Calculated properties

r2SCAN+U gives FeCuKF₆ in P4/nmm an average volume per atom of 14.0 Å³/atom.
DFT (r2SCAN) predicts that BaPdC2 in P4/nmm has an average volume per atom of 22.6 Å³/atom.
r2SCAN+D4 predicts that S2O3F4 in P-1 has an average volume per atom of 13.9 Å³/atom.
DFT-PBE predicts that Ni₄SmGe in Cmmm has an average volume per atom of 14.4 Å³/atom.
r2SCAN+rVV10 gives SnBrCl in Pnma an average volume per atom of 28.4 Å³/atom.
r2SCAN+U gives BiCoO4 in I41md an average volume per atom of 11.8 Å³/atom.
DFT-PBE predicts that GaPb₂F₇ in I4̄2d has an average volume per atom of 16.0 Å³/atom.
DFT (r2SCAN) gives Na₃POS₃ in Cmc2₁ an average volume per atom of 20.2 Å³/atom. In the lab, it shows a volume of 20.36 Å³/atom (diffraction).
DFT (r2SCAN) predicts that Pd₂HgTe₃ in P3̄m1 has an average volume per atom of 25.2 Å³/atom.
r2SCAN+rVV10 gives Rb2AgSb in Cmcm an average volume per atom of 36.9 Å³/atom.
r2SCAN+U gives α-FeNaO₂ in R3̄m an average volume per atom of 10.6 Å³/atom. In experiments on FeNaO2 (Pna21), the volume is 13.60 Å³/atom (diffraction).
r2SCAN+rVV10 predicts that Zn(OH)2 in P21 (no spin) has an average volume per atom of 8.4 Å³/atom. As measured, Zn(OH)2 (P212121) has a volume of 10.72 Å³/atom (298 K, diffraction).
r2SCAN+rVV10 gives AgHgSI in P212121 an average volume per atom of 28.8 Å³/atom. Experimentally, AgHgSI (Pmma) has a volume of 29.06 Å³/atom (diffraction).
DFT (r2SCAN) gives LiScTiO4 in Ima2 an average volume per atom of 11.3 Å³/atom.
r2SCAN+U predicts that V₃NbO₆ in R3̄ has an average volume per atom of 10.8 Å³/atom.
DFT-PBE gives OsTeS in P213 an average volume per atom of 18.7 Å³/atom.
r2SCAN+rVV10 predicts that Pd₂CsP₂ in C2/m has an average volume per atom of 24.3 Å³/atom.
DFT (r2SCAN) gives CrRb₃O₃ in P6₃/mcm an average volume per atom of 37.0 Å³/atom.
DFT-PBE gives Al₅CrTi₂ in I4/mmm an average volume per atom of 15.4 Å³/atom.
DFT (r2SCAN) gives Fe₃Sr₃O₈ in Pmmm an average volume per atom of 12.2 Å³/atom.
DFT (r2SCAN) predicts that Ti5Ge3C in P63/mcm has an average volume per atom of 14.4 Å³/atom.
DFT (r2SCAN) gives Sn₃Ce₂As₅ in R3̄m an average volume per atom of 25.7 Å³/atom.
DFT (r2SCAN) gives Ni₂Lu₃ in C2/m an average volume per atom of 20.6 Å³/atom.
DFT (r2SCAN) predicts that Zn₃V in P4/mmm has an average volume per atom of 13.9 Å³/atom. Experiment gives Zn3V (Pm-3m) a volume of 14.24 Å³/atom (diffraction).
DFT (r2SCAN) gives Cu₉Cs₁₀Cl₂₀ in P1̄ an average volume per atom of 34.1 Å³/atom.
DFT (r2SCAN) predicts that BaTaO3 in Pm-3m has an average volume per atom of 13.7 Å³/atom.
DFT (r2SCAN) gives Hg₂MoP₂S₂ in P3m1 an average volume per atom of 22.1 Å³/atom.
r2SCAN+rVV10 predicts that Tl2MnTeO6 in P-31c has an average volume per atom of 16.2 Å³/atom.
r2SCAN+rVV10 gives ZnAgF₄ in P2₁/c an average volume per atom of 11.9 Å³/atom.
r2SCAN+rVV10 predicts that NaMnC4Sb in Cmcm has an average volume per atom of 16.0 Å³/atom.
r2SCANh predicts that AlCd₂PN₄ in I4̄2m has an average volume per atom of 11.9 Å³/atom.
DFT (r2SCAN) gives Sb2S3 in I-43d an average volume per atom of 31.4 Å³/atom. Measurements on Sb2S3 (Pnma) find a volume of 24.37 Å³/atom (diffraction).